First-principles data

With PBEsol, we obtain for Mo (Im-3m) a mean atomic volume of 15.3 A^3/atom. Experimentally, it has a volume of 15.57 Å³/atom (diffraction).
With LDA, we obtain for the (100) face of CoCuSi2 (cobalt copper silicide) (Pmn2_1) (3.4 Å thick film) a work function φ of 4.85 eV.
Calculations on the (11-20) surface of In5P4As (R3m) (8.5 Å film) with AM05 (remark: doubtful: it includes the strain energy of another functional's geometry) yield a surface energy σ of 0.59 J m-2.
With PBE+D4, we obtain for a neutral missing oxygen atom (next to 2 Cd and 4 Mg) in Mg2CdZnO4 (magnesium cadmium zinc oxide) (P4/mmm) (32-atom cell, chemical potentials of the pure elements) an energy of formation of 3.99 eV.